DFT results

compound  symmetry  system  theory  remark  ω_max(Γ) [cm⁻¹]  observed
In2GaP3  Imm2  shear strain of +6.75% between the [010] and [001] directions  MACE-MPA-0 (machine-learned potential)  without LO-TO splitting  338  -
zincblende ZnS  F-43m  -  PET-MAD-S 1.6 (machine-learned potential)  without LO-TO splitting  277  highest zone-centre phonon 278 cm⁻¹ (at 16 K, by Raman scattering)
Fe2PtNi5  Cmmm  -  EAM (force field)  without LO-TO splitting  304  -
Cd3F2Br4  I4/mmm  (001) in-plane biaxial strain of +2.4%, no out-of-plane cell relaxation  DFT (PBEsol)  without LO-TO splitting  469  -
Li2MnCo3O8  R3m  -  PET-OMat-S (machine-learned potential)  without LO-TO splitting  635  -
PbSi3C4  Amm2  -  DFT (PBEsol)  without LO-TO splitting  854  -
tetragonal YC2  I4/mmm  -  optB88-vdW  without LO-TO splitting  1654  -
Bi2O2Se  I4/mmm  uniaxially strained by +4.5% along [001]  PBE+D3(BJ)  without LO-TO splitting  443  -
HfZrCN  P3m1  -  DFT (PBE)  without LO-TO splitting  682  -
Mg6P3As  R-3m  -  DFT (PBEsol)  without LO-TO splitting  377  -
Ba3SnHf2O9  P4/mmm  -  r2SCAN meta-GGA  without LO-TO splitting  733  -
rutile HfO2  P42/mnm  -  DFT (PBE)  without LO-TO splitting  777  HfO2 (monoclinic, P21/c): highest zone-centre phonon 774 cm⁻¹ (highest Raman-active mode, Raman spectroscopy)
ordered Cd0.5Hg0.5S0.5Te0.5  P3m1  uniaxially strained by -0.5% along [0001]  PBEsol+D3  without LO-TO splitting  278  -
Ti4CN3  Pm-3m  under an applied pressure of 7.5 GPa  GFN1-xTB (tight binding)  without LO-TO splitting  566  -
Ta3Mg  Pm-3n  -  PET-OMAD-S (machine-learned potential)  without LO-TO splitting  312  -
IrRhAl2  P4/mmm  -  PET-OMat-S (machine-learned potential)  without LO-TO splitting  329  -
Li3AuH4O4  Cm  -  SevenNet-l3i5 (machine-learned potential)  without LO-TO splitting  3583  -
Bi2Se2Te  -  isolated sheet, in-plane strain: +2%, biaxial  DFT (PBE)  without LO-TO splitting  156  -
ordered GaTe0.5Se0.5  R3m  (0001) in-plane biaxial strain of +2%, no out-of-plane cell relaxation  PBE+D3(BJ)  without LO-TO splitting  279  -
t-ZrO2  -  -  PET-OMat-S (machine-learned potential)  without LO-TO splitting  621  highest zone-centre phonon 648 cm⁻¹ (tetragonal, powder, Raman spectroscopy)
LaLuTa2O8  P2  -  MACE-MPA-0 (machine-learned potential)  without LO-TO splitting  772  -
Lu2GaYO6  P-6m2  -  MACE-MPA-0+D3(BJ) (machine-learned potential)  without LO-TO splitting  691  -
high-temperature tetragonal NbPO5  -  under biaxial strain of -1% in the (001) plane  PET-OMat-S (machine-learned potential)  without LO-TO splitting  1151  -
LiPbN  P42/mmc  under an applied pressure of 6 GPa  DFT (PBE)  without LO-TO splitting  840  -